Formula & Space group & Case & Functional & Remark & Result & experimental value \\
\hline
ordered NaGa$_{0.5}$Al$_{0.5}$O$_2$ & C2/m & - & PBEsol & - & CBM effective mass 0.34 m0 & - \\
Al$_4$As$_3$Bi & P3m1 & - & AM05 & - & V/N 25 Å3/atom & - \\
K$_2$GeF$_6$ & P$\bar{3}$m1 & -0.5% uniaxial strain along [0001] & MACE-MPA-0+D3(BJ) (machine-learned potential) & - & E$_{strained}$ − E$_{unstrained}$ 0.053 meV/atom; axial stress under uniaxial loading (tensile positive) -0.250 GPa & - \\
Ti2CO2 & I-4m2 & - & PBE+D3(BJ) & - & formation energy per atom -1.8 eV/atom & - \\
Ca$_2$La & Fd$\bar{3}$m & - & PET-OMAD-S (machine-learned potential) & - & V/N 40 Å3/atom & - \\
BAs & Fm$\bar{3}$m & - & PET-MAD-S 1.6 (machine-learned potential) & - & V/N 12 Å3/atom & BAs (F-43m): volume 13.63 Å³/atom (diffraction) \\
Lu$_4$Ti$_3$O$_{12}$ & R$\bar{3}$ & - & optB88-vdW & doubtful: it includes the strain energy of another functional's geometry & formation energy per atom -3.6 eV/atom & - \\
AlVO$_2$Se$_2$ & Cmmm & on the lattice of AlTaO2Se2 & TPSS & - & electronic density of states near the Fermi level (within about 0.2 eV) 0.551 states/eV per atom; spin polarization around the Fermi energy 50.97 %; largest atomic spin magnetic moment 1.245 Bohr magnetons & - \\
CoPtGeSi & Pmn2$_1$ & - & PBEsol & - & electronic density of states near the Fermi level (within about 0.2 eV) 0.223 states/eV per atom & - \\
WGeSi & Cm & - & SevenNet-l3i5 (machine-learned potential) & - & bulk modulus B$_0$ 200 GPa & - \\
half-Heusler TiPtGe & F$\bar{4}$3m & - & GW (G0W0@PBE) & - & calculated lowest direct band-gap energy E$_{dir}$ 2.139 eV & - \\
FeMnNi & Fmm2 & +2% uniaxial strain along [100] & PBEsol & - & electronic density of states near the Fermi level (within about 0.4 eV) 1.377 states/eV per atom; largest atomic spin magnetic moment 2.075 Bohr magnetons & - \\
ZrTi2NiSi4 & Pm & - & revPBE & - & V/N 16 Å3/atom & - \\
ordered GaTe$_{0.25}$Se$_{0.75}$ & P3m1 & +1.5% shear strain between [1-100] and [0001] & PBE+D3(BJ) & - & CBM effective mass 0.09 m0 & - \\
cubic LaAlO$_3$ & - & +1% biaxial strain in the (111) plane & PET-OMat-S (machine-learned potential) & - & V/N 11 Å3/atom & unstrained LaAlO3 (Pm-3m): volume 11.08 Å³/atom (diffraction) \\
MoIrSiGe & Pmm2 & at 3 GPa & r2SCAN & - & electronic density of states near the Fermi level (within about 0.4 eV) 0.498 states/eV per atom & - \\
TiSiC2 & P3m1 & - & r2SCAN & doubtful & CBM effective mass 0.95 m0 & - \\
CsYHgSe3 & Cmcm & +1% biaxial strain in the (001) plane & HSE06@PBE & - & calculated VBM–CBM gap 2.3 eV & unstrained CsYHgSe3 (Cmcm): band gap 2.54 eV (single crystal, (001) face, single-crystal optical absorption) \\
cubic SrTiO$_3$ & Pm$\bar{3}$m & - & GW (G0W0@PBE) & - & calculated lowest direct band-gap energy E$_{dir}$ 3.715 eV & smallest direct gap 3.77 eV (cubic perovskite, single crystal, 300 K, spectroscopic ellipsometry) \\
Mg$_2$ZnO$_3$ & P$\bar{3}$m1 & +1% biaxial strain in the (11-20) plane, other dimensions held & PBEsol & without LO-TO splitting & ω$_{max}$(Γ) 602 cm⁻¹ & - \\
tetragonal YOCl & P4/nmm & - & PBE & - & static relative permittivity 20 & - \\
RuCoNi$_2$Si$_8$ & Cm & +2% uniaxial strain along [100] & r2SCAN & - & electronic density of states near the Fermi level (within about 0.4 eV) 0.259 states/eV per atom & - \\
GeSSe & - & sheet & PBEsol & - & formation energy per atom -0.2 eV/atom & - \\
anti-Ruddlesden-Popper Ca$_4$P$_2$O & - & - & WC & - & hole effective mass (harmonic mean over directions) 0.518 m0 & - \\